DFT results

Within r²SCAN, CuPt-ordered GaAs0.5Sb0.5 in No. 160 is found to have a cell length a of 4.178 Å, a c of 20.48 Å, a density of 5.408 g/cm3, a mean distance to the closest neighbouring atom of 2.508 Å, a distance from arsenic to the closest atom in its first coordination shell of 2.454 Å and a distance from arsenic to the furthest atom in its first coordination sphere of 2.529 Å.
Within PBE+U, V2Ag2MgF14 in No. 12 is found to have a cell length a of 8.808 Å, a lattice parameter b of 6.471 Å, a c of 9.040 Å and a β (conventional cell) of 90.70 °.
HfWS2Te2 in No. 187 was studied in rev-vdW-DF2, where its cell length a equals 3.527 Å, its c equals 13.07 Å, its density equals 8.040 g/cm3, its mean distance to the closest neighbouring atom equals 2.655 Å, its distance from hafnium to the closest atom in its first coordination shell equals 2.567 Å and its distance from hafnium to the furthest atom in its first coordination sphere equals 2.567 Å.
Measurements on GeS (orthorhombic layered, Pnma) find a = 10.494, b = 3.642, c = 4.305 Å (single crystal, 300 K, single-crystal XRD, on the paper's own axes). Measurements on unstrained GeS (Pnma) find a density of 4.24 g/cm³ (single crystal, 298 K). α-germanium(II) sulfide (ε_[001] = +1%, uniaxial) was studied in rev-vdW-DF2, where its cell length a equals 10.56 Å, its lattice parameter b equals 3.670 Å, its c equals 4.319 Å, its density equals 4.155 g/cm3, its mean distance to the closest neighbouring atom equals 2.463 Å and its distance from germanium to the closest atom in its first coordination shell equals 2.463 Å.
Within PBE+D3(BJ), MoCrS4 in P-6m2 (-1.2% biaxial strain in the (0001) plane) is found to have a cell length a of 3.050 Å, a c of 12.03 Å, a density of 4.733 g/cm3, a mean distance to the closest neighbouring atom of 2.333 Å, a distance from molybdenum to the closest atom in its first coordination shell of 2.380 Å and a distance from molybdenum to the furthest atom in its first coordination sphere of 2.380 Å.
Cu2Ti3TeP6O24 in R3 (+1.5% biaxial strain in the (0001) plane) was studied in r²SCAN, where its cell length a equals 8.793 Å, its c equals 20.81 Å, its density equals 3.462 g/cm3, its mean distance to the closest neighbouring atom equals 1.623 Å, its distance from copper to the closest atom in its first coordination shell equals 2.206 Å and its distance from copper to the furthest atom in its first coordination sphere equals 2.369 Å.
In the lab, unstrained Au3K3Sb2 (R-3m) shows a = 6.198, c = 21.52 Å (diffraction). Au3K3Sb2 in No. 166 (ε_[0001] = -0.75%, uniaxial) was studied in PBE, where its cell length a equals 6.398 Å, its c equals 21.57 Å, its density equals 6.201 g/cm3, its mean distance to the closest neighbouring atom equals 3.059 Å, its distance from gold to the closest atom in its first coordination shell equals 2.693 Å and its distance from gold to the furthest atom in its first coordination sphere equals 2.693 Å.
Within PBEsol, Zn4MgS3Se2 in No. 160 ((0001)-plane biaxial strain: -1.6%) is found to have a cell length a of 3.841 Å, a c of 48.60 Å, a density of 4.331 g/cm3, a mean distance to the closest neighbouring atom of 2.344 Å, a distance from zinc to the closest atom in its first coordination shell of 2.313 Å and a distance from zinc to the furthest atom in its first coordination sphere of 2.436 Å.
Within PBEsol, Co3MgO4 in No. 10 (ε_[010] = -3.6%, uniaxial) is found to have a cell length a of 3.076 Å, a lattice parameter b of 2.760 Å, a c of 8.325 Å, a density of 6.257 g/cm3, a mean distance to the closest neighbouring atom of 2.050 Å and a distance from magnesium to the closest atom in its first coordination shell of 2.066 Å.
Zr2PbBaO6 in No. 25 ((100)-plane biaxial strain: +3%) was studied in PBEsol, where its cell length a equals 4.082 Å, its lattice parameter b equals 8.560 Å, its c equals 4.322 Å, its density equals 6.850 g/cm3, its mean distance to the closest neighbouring atom equals 2.172 Å and its distance from oxygen to the closest atom in its first coordination shell equals 1.984 Å.
Pt8GeSi3 in P2/m (-0.5% biaxial strain in the (001) plane) was studied in PBEsol, where its cell length a equals 4.081 Å, its lattice parameter b equals 5.544 Å, its c equals 8.244 Å, its density equals 15.34 g/cm3, its mean distance to the closest neighbouring atom equals 2.455 Å and its distance from silicon to the closest atom in its first coordination shell equals 2.437 Å.
CuPt2Al in P3m1 (at 10 GPa) was studied in PBEsol, where its cell length a equals 2.732 Å, its c equals 8.321 Å, its density equals 14.85 g/cm3, its mean distance to the closest neighbouring atom equals 2.518 Å and its ⟨d⟩ from the Cu site to its 12 NNs equals 2.636 Å.